DFT results

Task: estimate the r2SCAN+rVV10 result for Ba2N (R-3m, no. 166).
Answer: plasma frequency ω_p along a 2.60 eV, plasma frequency ω_p along b 2.60 eV, plasma frequency ω_p along c 0.74 eV and largest plasma energy ħω_p along any direction 2.60 eV

Q: What does DFT-r2SCAN give for Zr6ON2 (Pnnm, no. 58)?
A: The room-temperature resistivity is 141.0 μΩ cm.

Q: What does DFT-r2SCAN give for the Fe3InSi2 (11-21) surface (P6/mmm, no. 191)?
A: The surface energy σ is 1.54 J/m2.

Q: What does DFT-r2SCAN give for Sc4GaS3 (I4/mmm, no. 139)?
A: The room-temperature resistivity is 23.5 μΩ cm.

Task: estimate the HSE06, on the structure from r2SCAN+U, of the electrons alone, at long wavelengths result for MgMnF5 (C2/c).
Answer: optical refractive index 1.500 and birefringence 0.081

Task: estimate the DFT-r2SCAN result for HfZr2N (Immm).
Answer: mass per unit volume 8.60 g/cc, formation energy with respect to competing phases 30 meV per atom, energy of cohesion 6.66 eV atom⁻¹ and D(E_F) 0.46 per eV per atom

Task: estimate the DFT-r2SCAN result for Hf3PdC (Cmcm, no. 63).
Answer: phonon mean-free-path at a normalised accumulated thermal conductivity of 0.5 at 300 K (Peierls–Boltzmann equation, r²SCAN) 28.3 nm and four-phonon contribution to the total scattering rate of heat-carrying phonons at 300 K (BTE, r2SCAN) 5.6 %

Q: What does DFT-PBEsol give for CaCu4In (F-43m)?
A: The mean atomic volume is 15.1 Å³/atom.

Q: What does DFT-r2SCAN give for Y2BeAlBO7 (P21)?
A: The G-modulus is 95 GPa and the Young's modulus (Y) is 241 GPa.

Task: estimate the rev-vdW-DF2 result for Th2N2Te (I4/mmm).
Answer: mean atomic volume 21.8 Å³/atom
Experiment gives it a volume of 21.81 Å³/atom (diffraction).

Q: What does DFT-r2SCAN give for the ordered Y5Ge1.5Si1.5 (10-12) surface (P-62m, no. 189)?
A: The work function Φ is 3.39 eV.

Q: What does DFT-r2SCAN give for the Ag2NiF6 (110) surface (P42/mnm, no. 136)?
A: The work function Φ is 7.19 eV.

Task: estimate the DFT-PBEsol result for AgGaSiO4 (R3c, no. 161).
Answer: bulk modulus K 53 GPa

Q: What does DFT-r2SCAN give for the TaRu2 (101) surface (Pnma, no. 62)?
A: The surface energy σ is 2.90 J/m2.

Q: What does HSE06, on the structure from r2SCAN+U, of the electrons alone, at long wavelengths give for Ba3Fe2WO9 (P63mc)?
A: The refractive index n (HSE06) is 2.168 and the birefringence at the HSE06 level is 0.005.

Task: estimate the DFT-r2SCAN result for the Pr3GaGe3 (001) surface (Imm2, no. 44).
Answer: surface energy σ 0.79 J/m2

Q: What does HSE06 (with r2SCAN's spin-orbit coupling added) give for Cu2BeSiTe4 (I-42m, no. 121) (gap: HSE06, wavelength: 589, thickness: 500)?
A: The calculated energy gap including spin-orbit interaction is 0.66 eV and the calculated band gap indirectness with SOC (E_dir − E_g) is 0.23 eV.

Task: estimate the Boltzmann equation in r2SCAN result for K3AsSe4 (Pnma, no. 62).
Answer: Wigner coherence term as a fraction of the total lattice thermal conductivity at 300 K (r2SCAN, Boltzmann transport) 40.85 %, κ_L anisotropy (max/min) at 300 K from the r²SCAN phonon BTE 1.44, lowest directional κ_L at 300 K (r2SCAN, phonon BTE) 0.30 W/(m·K), r2SCAN BTE mode-averaged phonon linewidth normalized by frequency at 300 K 6.64 % and average lattice thermal conductivity at 300 K (r2SCAN) 0.374 W/(m·K)

Q: What does DFT-HSE06 give for kyawthuite (BiSbO4)?
A: The calculated min. direct gap is 4.57 eV.

Task: estimate the DFT-r2SCAN result for LiLaF4 (I41/a, no. 88).
Answer: magnetic moment per atom 0.00 μB/atom

Q: What does DFT-r2SCAN give for KSnAs (P63mc, no. 186)?
A: The hydrostatic piezoelectric strain constant is 5.3 pC/N, the lowest eigenvalue of the piezoelectric strain tensor d_3jk (field along polar axis 3) is 0.8 pC/N, the max. piezoelectric shear coefficient d_shear is 10.0 pC/N and the highest piezoelectric coupling k² for thickness-shear vibration is 1.5 %.

Task: estimate the G0W0@r2SCAN, with spin-orbit coupling where it matters, averaged at 300 K, over all directions result for Ga2GeSe (I-42d).
Answer: ⟨m_h*⟩ (G₀W₀) 0.581 m₀

Task: estimate the DFT-r2SCAN result for the half-Heusler TiPtGe (111) surface.
Answer: surface energy σ 1.77 J/m2

Task: estimate the DFT-r2SCAN result for the HfGaGe (151) surface (Cmcm, no. 63).
Answer: surface energy σ 1.31 J/m2

Q: What does DFT-r2SCAN give for PuRuB4 (Cmmm)?
A: The magnetic moment per atom is 0.00 μB/atom.

Task: estimate the HSEsol result for ordered Mg0.5Hg0.5Se (Pmn21, no. 31).
Answer: optical dielectric constant 6.37, min. optical phonon freq. (Γ point) 26 1/cm and maximum zone-center phonon frequency with LO-TO splitting 316 1/cm

Task: estimate the DFT-PBEsol result for Ti2Si (I4/mcm, no. 140).
Answer: mean atomic volume 15.1 Å³/atom

Task: estimate the the Boltzmann equation for a metal (r2SCAN, scaled by Ziman's formula, with PBEsol's spin-orbit correction) result for ScTeS (Cmcm, no. 63).
Answer: phonon-limited resistivity at 77 K from the Ziman formula (r2SCAN, including any spin-orbit correction) 5.76 μΩ cm

Q: What does DFT-r2SCAN give for the (130) surface of CsCuZrSe3 (Cmcm)?
A: The surface energy σ is 0.32 J/m2.

Task: estimate the r2SCAN+U result for gamma-CuMoO4.
Answer: thermal-conductivity-weighted median phonon mean free path Λ_50 at 300 K (Boltzmann transport, r2SCAN with Hubbard U) 31.3 nm and Γ_4ph/Γ_total of heat-carrying phonons at 300 K (r2SCAN+U, BTE) 14.1 %

Task: estimate the AMSET without the carriers' screening of phonons (r2SCAN's bands fitted to HSE06's, with spin-orbit coupling) result for M'-YTaO4.
Answer: relative contribution of polar optical phonons to hole scattering in the pure crystal at 600 K 99 %, p-type power factor anisotropy at 600 K (AMSET, best-axis peak over worst-axis value at the same doping) 1.5, doping-optimised p-type AMSET power factor along the most favourable axis at 600 K 2.8 μW/(cm K²), hole conductivity σ_p from AMSET (10¹⁹ holes/cm³, 600 K) 2 S/cm and hole mobility at p = 10¹⁹ cm⁻³ and 600 K (AMSET) 1 cm² V⁻¹ s⁻¹

Q: What does DFT-HSE06 give for Ag2AlBS4 (I-4)?
A: The formation energy is -0.61 eV atom⁻¹.